crystal	space group	system	method	remark	result	experiment
Ti3Al	P63/mmc	-	vdW-DF-cx	-	calculated E_LUMO − E_HOMO 0.000 eV	-
Ru7SSi8	P1, triclinic	middle pair	mBEEF	-	calculated E_LUMO − E_HOMO 0.000 eV	-
Al3Ga2As2Sb3	R3m, rhombohedral	substitutional Sn on the Al site (Sn_Al) (next to 3 As and 1 Sb), 1 in 12	hybrid DFT (HSE06)	-	calculated E_LUMO − E_HOMO 0.000 eV	-
Cu2As2O7	C2/c	Cl substituting for O (site 1 of 4), 1 in 28	B3PW91	not the ground state	calculated E_LUMO − E_HOMO 0.000 eV; net μ_spin per cell 7 μB; maximum spin magnetic moment on a single atom 0.688 μB	-
Cu3P2O8	R3	-	hybrid DFT (HSE06)	not the ground state	calculated E_LUMO − E_HOMO 3.355 eV; maximum spin magnetic moment on a single atom 0.780 μB	Cu3P2O8 (P-1): ordered moment = 0.68 μB (for Cu)
SnSb4Se7	P-3m1, trigonal	substitutional P on the Se site (P_Se) (site 4 of 4), 1 in 28	rVV10	-	calculated E_LUMO − E_HOMO 0.000 eV	-
PdTl2Br2Cl4	I4/mmm	Al substituting for Tl, 1 in 8	DD-r2SCANH	-	calculated E_LUMO − E_HOMO 1.210 eV	-
ZnHg3Cd2S6	P3m1, trigonal	-	DFT (PBEsol)	-	calculated E_LUMO − E_HOMO 0.146 eV	-
BiLiCs2Cl6	Fm-3m, cubic	substitutional Zr on the Bi site (Zr_Bi), 1 in 4	DD-RSH-CAM	-	calculated E_LUMO − E_HOMO 3.090 eV; net μ_spin per cell 1 μB; maximum spin magnetic moment on a single atom 0.737 μB	-
Al7InAs8	Pmm2, orthorhombic	neutral As vacancy (V_As) (site 5 of 6), 32-atom cell	B3PW91	-	calculated E_LUMO − E_HOMO 0.000 eV; maximum spin magnetic moment on a single atom 0.061 μB	-
AuScO3	Cmmm, orthorhombic	neutral Sc vacancy (V_Sc), 30-atom cell	DD-r2SCANH	-	calculated E_LUMO − E_HOMO 0.986 eV; net μ_spin per cell 3 μB; maximum spin magnetic moment on a single atom 0.700 μB	-
In2GaP3	Pmn21	neutral Ga-on-P antisite (next to 4 In), 24-atom cell	DFT (r2SCAN)	-	calculated E_LUMO − E_HOMO 0.000 eV	-
HfZrS3Te	P2/m	-	r2SCAN+D3(BJ)	-	calculated E_LUMO − E_HOMO 0.000 eV	-
V2O5	P21/c, monoclinic	substitutional N on the O site (N_O) (site 3 of 3), 5% N	vdW-DF2	-	calculated E_LUMO − E_HOMO 0.873 eV	-
AgIn3P2Te2	P-4m2	S substituting for P, 1 in 8	DFT (r2SCAN)	-	calculated E_LUMO − E_HOMO 0.000 eV	-
Zn2Ca2As3	P-1, triclinic	neutral As-on-Ca antisite (As_Ca) (10-fold site), 28-atom cell	hybrid DFT (HSE06)	-	calculated E_LUMO − E_HOMO 0.000 eV	-